DFT results

| Formula | Symmetry | System | Method | Remark | Highest zone-center phonon [cm⁻¹] | measured |
|---|---|---|---|---|---|---|
| alpha-PbO | P4/nmm, no. 129 | - | LDA | without LO-TO splitting | 420 | - |
| hexagonal ReSSe | P-6m2, no. 187 | - | rVV10 | without LO-TO splitting | 335 | - |
| zinc-blende GaAs | F-43m | +3% shear strain between [110] and [001] | bond-order (force field) | without LO-TO splitting | 306 | unstrained GaAs (F-43m): highest zone-centre phonon 267.5 cm⁻¹ (zone-centre TO phonon) |
| rhombohedral InScN2 | R3m, no. 160 | - | GGA-PBE | without LO-TO splitting | 615 | - |